Simulation summary

| formula | symmetry | system | functional | remark | result | observed |
|---|---|---|---|---|---|---|
| trigonal ordered MoS1.25Se0.75 | P3m1, #156 | -2.4% equibiaxial strain in (0001) | GFN1-xTB (tight binding) | doubtful: it relaxed to a cell whose proportions differ from the given one's by over 8% | harmonic average of the effective mass of holes over crystal directions 1.127 m_e; elastic strain energy 12.14 meV per atom; average in-plane stress (σxx + σyy)/2 (tensile > 0) -4.505 GPa | - |
| MgCd2ZnS4 | P3m1 | - | LDA | - | calculated band-gap energy 1.19 eV | - |
| trigonal Na2LiF3 | P-3m1, #164 | -2% equibiaxial strain in (0001) | PET-OMAD-S (machine-learned potential) | without LO-TO splitting | highest-frequency Γ mode without LO–TO splitting 509 cm-1 | - |
| La2TiO5 | Pnma | +1% biaxial strain in the (010) plane | GGA-PBEsol | - | cell volume per atom 15.3 Å^3/atom | unstrained La2TiO5 (Pnma): volume = 15.32 Å³/atom (diffraction) |